Calculated properties

At the PBEsol+D3(BJ) level, La2AsN in P4/mmm shows an E_form of -1.12 eV/atom.
According to r2SCAN meta-GGA, RhGe in P6_3mc (remark: doubtful) has an E_form of 0.01 eV/atom. Measurements on RhGe (Pnma) find a formation enthalpy of -113.8 kJ/mol, or -0.5897 eV/atom (direct synthesis calorimetry).
According to SevenNet-0 (machine-learned potential), Yb2H3Br in P-3m1 has an E_form of -1.07 eV/atom.
At the DFT-LDA level, Pb3S2Te in C2/m (C2/m order) (remark: doubtful: it includes the strain energy of another functional's geometry) shows an E_form of -0.48 eV/atom.
According to r2SCAN meta-GGA, La2CrCu3P4 in P-4m2 has an E_form of -0.79 eV/atom.
At the TPSS level, SrCaAu2Sn2 in P-3m1 (remark: doubtful: it includes the strain energy of another functional's geometry) shows an E_form of -0.70 eV/atom.
According to MS2, GaAsO4 in C222_1 has an E_form of -1.61 eV/atom. Measurements on GaAsO4 (P3121) find a formation enthalpy of -240.6 kcal/mol (298 K).
According to DFT (PBEsol), Mn4Sb2AsP in P-3m1 has an E_form of -0.09 eV/atom.